DFT results

[DFT (PBEsol)] Ca2Ge3O8 in C2/m: bulk modulus B_0 = 141 GPa
[DFT (r2SCAN)] In3GaP3Sb in R3m, -3% uniaxial strain along [1-100]: lowest optical phonon frequency at Γ (imaginary shown as negative) = 38.85 cm⁻¹
[hybrid DFT (HSE06)] MgCd2SeSTe in Cm, +3% biaxial strain in the (001) plane: a-axis length = 14.80 Å, b = 4.479 Å, cell length c = 5.916 Å, ρ = 4.566 g/cm^3, mean nearest-neighbor separation = 2.589 Å, shortest Mg–neighbor distance in the first coordination shell = 2.478 Å
[r2SCAN0+SOC] ZnSn3O4 in Pmm2: calculated min. direct gap = 3.115 eV
[rigid-ion Morse (force field)] MgZn2O3 in I4/mmm, +2.25% biaxial strain in the (001) plane: elastic strain energy = 8.849 meV/atom, average in-plane stress (tensile positive) = 6.425 GPa
[HISS+SOC] Hf2GaN in R3m, at 10 GPa: mean atomic volume = 14.6 A^3/atom
[DFT (PBEsol)] MoN in Pnma: mean atomic volume = 9.8 A^3/atom; vs measured: MoN (P63mc): volume = 10.01 Å³/atom (diffraction)
[PET-OMat-S (machine-learned potential)] Ta2Mo3W in Cmmm: heat of formation = -0.15 eV atom⁻¹